DFT results

crystal; space group; system; functional; volume per atom [Å³/atom]; expt.
C7H7BrN2S; P-1; at 2 gigapascals; HSE06+D3; 10.6; C7H7BrN2S (P-1) at ambient pressure: volume 11.90 Å³/atom (100 K, diffraction)
cubic ZrO2; Fm-3m; -; SOGGA11; 10.9; volume 11.34 Å³/atom (diffraction)
SnAu2Mn; Fm-3m; -; GGA-PBEsol; 17.9; -
SnIr2U2; P4/mbm; -; GGA-PBEsol; 20.1; -